Simulation summary

Q: What does r²SCAN give for Al2Zn2Ti3 [Cmmm, No. 65] (remark: the magnetic order is undecided)?
A: The maximum local moment m_max is 0.71 Bohr magnetons, the spontaneous magnetization is 0.00 T, the modulus of the electron spin polarization P(EF) is 0.00 % and the energetic preference for ferromagnetism over the lowest-lying alternative ordering is -4 meV per magnetic atom.

Task: estimate the r²SCAN result for antiperovskite TlTi3N.
Answer: maximum local moment m_max 0.49 Bohr magnetons, spontaneous magnetization 0.00 T, modulus of the electron spin polarization P(EF) 0.00 % and energetic preference for ferromagnetism over the lowest-lying alternative ordering -14 meV per magnetic atom

Q: What does r²SCAN give for Sc9Ga3O2 [P-3m1]?
A: The maximum local moment m_max is 0.26 Bohr magnetons, the spontaneous magnetization is 0.17 T, the modulus of the electron spin polarization P(EF) is 14 % and the energetic preference for ferromagnetism over the lowest-lying alternative ordering is 4 meV per magnetic atom.

Q: What does r²SCAN give for MnCu2Se4 [P-3m1, No. 164]?
A: The maximum local moment m_max is 3.93 Bohr magnetons, the spontaneous magnetization is 0.29 T, the modulus of the electron spin polarization P(EF) is 71 % and the energetic preference for ferromagnetism over the lowest-lying alternative ordering is 9 meV per magnetic atom.

Q: What does r²SCAN give for RaMn2As2 [I4/mmm]?
A: The maximum local moment m_max is 3.97 Bohr magnetons, the spontaneous magnetization is 0.00 T and the energetic preference for ferromagnetism over the lowest-lying alternative ordering is -432 meV per magnetic atom.

Task: estimate the r²SCAN result for YMnB [P4/nmm] (remark: the magnetic order is undecided).
Answer: maximum local moment m_max 2.11 Bohr magnetons, spontaneous magnetization 0.48 T, modulus of the electron spin polarization P(EF) 11 % and energetic preference for ferromagnetism over the lowest-lying alternative ordering 4 meV per magnetic atom

Task: estimate the r²SCAN result for FeVSi2 [P21, No. 4].
Answer: maximum local moment m_max 1.88 Bohr magnetons, spontaneous magnetization 0.51 T, modulus of the electron spin polarization P(EF) 9 % and energetic preference for ferromagnetism over the lowest-lying alternative ordering 15 meV per magnetic atom

Q: What does r²SCAN give for Y6Al3O [Cmc21] (remark: the magnetic order is undecided)?
A: The maximum local moment m_max is 0.07 Bohr magnetons, the spontaneous magnetization is 0.03 T and the modulus of the electron spin polarization P(EF) is 9 %.

Task: estimate the r2SCAN+rVV10 result for Ni8Ru [I4/mmm].
Answer: maximum local moment m_max 1.52 Bohr magnetons, spontaneous magnetization 0.92 T, modulus of the electron spin polarization P(EF) 53 % and energetic preference for ferromagnetism over the lowest-lying alternative ordering 78 meV per magnetic atom

Task: estimate the r²SCAN result for Pd9Mn2Ta [I4/mmm, No. 139].
Answer: maximum local moment m_max 4.19 Bohr magnetons, spontaneous magnetization 0.00 T, modulus of the electron spin polarization P(EF) 0.00 % and energetic preference for ferromagnetism over the lowest-lying alternative ordering -17 meV per magnetic atom

In the lab, Fe2B (I4/mcm) shows an ordered moment of 1.9 μB (tetragonal CuAl2-type, for Fe) and a saturation magnetisation of 1.51 T (293 K).
Q: What does revTPSS give for tetragonal Fe2B [I4/mcm]?
A: The maximum local moment m_max is 1.95 Bohr magnetons, the spontaneous magnetization is 1.69 T, the modulus of the electron spin polarization P(EF) is 18 % and the energetic preference for ferromagnetism over the lowest-lying alternative ordering is 97 meV per magnetic atom.

Experiment gives FeCu2SiS4 (Pmn21) an ordered moment of 2.9 μB (for Fe, give or take 0.1, at 2 K, by neutron diffraction, on a powder).
Q: What does r²SCAN give for wurtz-stannite FeCu2SiS4?
A: The maximum local moment m_max is 3.21 Bohr magnetons, the spontaneous magnetization is 0.00 T and the energetic preference for ferromagnetism over the lowest-lying alternative ordering is -7 meV per magnetic atom.